Computed values

With HSE06@PBE, we obtain for the (110) face of BeZnO2 (I-42d, #122) (4.6 Å thick) an electron affinity of 3.26 eV. Calculations on the (11-20) surface of NaInSe2 (R-3m) (4.0 Å film) with HSE06@PBE yield an electron affinity of 3.14 eV. With GGA-PBE, we obtain for the (0001) face of stannic oxide (P3_121, #152) (8.3 Å thick) an electron affinity of 5.97 eV. Experiment gives SnO2 (P42/mnm) an electron affinity of 4.9 eV. Calculations on a 2D sheet of ordered AlSe0.5S0.5 (R3m, #160) (N = 2 layers) with PBE+D3(BJ) (remark: doubtful) yield an electron affinity of 4.03 eV. Calculations on a sheet of PbTiCl6 (R3) (1 layer) with rev-vdW-DF2 (remark: doubtful) yield an electron affinity of 5.70 eV. With HSE06@PBE, we obtain for a (110) film of GaAs (about 8 Å thick) an electron affinity of 3.67 eV. With HSE06@PBE, we obtain for a 2D sheet of α-tin(II) selenide (N = 3 layers) an electron affinity of 3.44 eV. In the lab, SnSe (orthorhombic (GeS-type, Pnma)) shows an electron affinity of 4.03 eV ((100) face, photoemission plus optical absorption). With HSE, we obtain for the neutral Va_{Se} defect in a sheet of gallium(II) selenide (periodic cell with 36 atoms) (remark: doubtful) an electron affinity of 4.40 eV. Calculations on the (110) face of HfSnS4 (Imma, #74) (7.7 Å thick) with rev-vdW-DF2 yield an electron affinity of 5.50 eV. With HSE03, we obtain for the (11-20) surface of ScAlCTe (R3m) (15.2 Å film) an electron affinity of 3.85 eV. Calculations on the (001) face of TiMoN2O2 (C2/m, #12) (18.9 Å thick) with GGA-PBEsol yield an electron affinity of 5.11 eV. Calculations on the (10-10) surface of wurtzite GaN (P63mc) (8.4 Å film) with HSE06@PBE yield an electron affinity of 3.86 eV. In experiments on the (10-10) surface of GaN (P63mc), the electron affinity is 4.06 eV ((10-10) face, scanning tunnelling spectroscopy in vacuum). Calculations on the (11-20) face of Ge4Si3C (P3m1, #156) (3.8 Å thick) with PW91 yield an electron affinity of 4.29 eV. Calculations on the (010) face of ordered Ga0.5Al0.5P0.75As0.25 (Cm, #8) (5.9 Å thick) with r²SCAN yield an electron affinity of 4.97 eV. Calculations on the (10-10) face of wurtzite zinc(II) sulfide (13.1 Å thick) with GGA-PBE yield an electron affinity of 3.60 eV. In the lab, ZnS (cubic, F-43m) shows an electron affinity of 3.9 eV (298 K). With DFT-LDA, we obtain for a 2D sheet of ordered Sn0.5Ge0.5Sb2Te4 (P2/m, #10) (N = 2 layers) an electron affinity of 4.28 eV. Calculations on the (100) surface of CdHgTe2 (Pmn21) (4.6 Å film) with TPSS yield an electron affinity of 3.31 eV. With HSE, we obtain for the (11-20) surface of GaVC2 (P63mc) (8.2 Å film) an electron affinity of 3.79 eV. Calculations on a 2D sheet of ordered HfS0.5Se1.5 (Pm, #6) (N = 2 layers) with rev-vdW-DF2 yield an electron affinity of 5.32 eV. With r²SCAN, we obtain for the (010) face of In5GaAs6 (Cm, #8) (6.5 Å thick) an electron affinity of 4.29 eV. Calculations on the (11-20) face of CdGa4As4Se (R3m, #160) (4.1 Å thick) with GGA-PBE yield an electron affinity of 3.68 eV. With HSE06@PBE, we obtain for a 2D sheet of indium(II) selenide (R3m, #160) (N = 3 layers) an electron affinity of 4.44 eV. Experimentally, InSe (layered, R3m) has an electron affinity of 4.45 eV (few layers). Calculations on the (110) face of BC2N (P222_1, #17) (12.8 Å thick) with MS2 yield an electron affinity of 4.97 eV. With r²SCAN, we obtain for the (010) face of Sn2SiGe3 (Cm, #8) (film thickness: 8.5 Å, termination: H) an electron affinity of 3.55 eV.